Simulation summary

Task: estimate the DFT-LDA result for MgZn3S4 (space group P3m1).
Answer: V/N 19.3 Å3/atom

Task: estimate the rSCAN result for TaWAl10 (space group P312).
Answer: V/N 15.5 Å3/atom

Q: What does DFT (PBE) give for CdHgSTe (space group P3m1) (biaxial ε_∥ = -1.5%, (0001) plane)?
A: The V/N is 31.0 Å3/atom.

Q: What does SevenNet-l3i5 (machine-learned potential) give for alpha-sodium aluminate (space group R-3m)?
A: The V/N is 9.8 Å3/atom.

Task: estimate the PBEsol+D3(BJ) result for 2H-silver.
Answer: V/N 16.0 Å3/atom
Experiment gives it a volume of 17.81 Å³/atom (diffraction).

Q: What does DFT (PBE) give for ScLuO3 (space group P3m1) (biaxial ε_∥ = +2.4%, (0001) plane)?
A: The V/N is 12.4 Å3/atom.

Task: estimate the MACE-MPA-0+D3(BJ) (machine-learned potential) result for wurtzite gallium nitride (space group P63mc).
Answer: V/N 11.4 Å3/atom
Experiment gives it a volume of 11.52 Å³/atom (diffraction).

Task: estimate the PET-MAD-S 1.6 (machine-learned potential) result for niobium phosphide (NbP) (space group I41md).
Answer: V/N 16.0 Å3/atom

Q: What does CHGNet 0.3.0 (machine-learned potential) give for Sc4AlN5 (space group I4/mmm)?
A: The V/N is 11.0 Å3/atom.

Q: What does DFT (PBEsol) give for Be12Ni (space group I4/mmm)?
A: The V/N is 8.1 Å3/atom.

Q: What does AM05 give for Pt4GeV (space group P-6m2)?
A: The V/N is 14.7 Å3/atom.

Q: What does PET-OMAD-S (machine-learned potential) give for Cd2Zn6SeS5Te2 (space group Cmm2)?
A: The V/N is 23.0 Å3/atom.

Task: estimate the PET-OMat-S (machine-learned potential) result for HfSnO2S2 (space group Cmmm) (at 16 GPa).
Answer: V/N 15.4 Å3/atom

Task: estimate the PET-MAD-S 1.6 (machine-learned potential) result for NaSbF4 (space group R-3m).
Answer: V/N 14.1 Å3/atom
In experiments on NaSbF4 (P21/c), the volume is 15.89 Å³/atom (diffraction).

Q: What does DFT (PBE) give for Bi5Sb3 (space group R3m) (+1.6% [11-20] uniaxial strain)?
A: The V/N is 35.4 Å3/atom.

Task: estimate the PBEsol+D3(BJ) result for cubic perovskite BiAlO3 (space group Pm-3m).
Answer: V/N 10.4 Å3/atom

Q: What does SevenNet-l3i5 (machine-learned potential) give for Mg2Zn3O5 (space group Cm) (+0.5% [100] uniaxial strain)?
A: The V/N is 12.4 Å3/atom.

Q: What does PW91 give for GeS (space group R3m)?
A: The V/N is 20.8 Å3/atom.
As measured, GeS (Pnma) has a volume of 20.48 Å³/atom (diffraction).

Q: What does DFT (PBEsol) give for Al5BP6 (space group P3m1)?
A: The V/N is 19.0 Å3/atom.

Q: What does DFT (PBEsol) give for FeCo6Pt (space group P4/mmm) (+0.75% biaxial strain in the (110) plane)?
A: The V/N is 11.4 Å3/atom.

Task: estimate the DFT (PBE) result for ScGaAlN3 (space group P3m1).
Answer: V/N 9.9 Å3/atom

Task: estimate the DFT (PBE) result for Ga5AlP6 (space group Cm).
Answer: V/N 20.9 Å3/atom

Task: estimate the DFT (PBE) result for Mg2NiAgSb2 (space group I-4c2).
Answer: V/N 20.6 Å3/atom

Task: estimate the PBE+U result for Gd2Pt3Ga10 (space group P4/mbm).
Answer: V/N 18.3 Å3/atom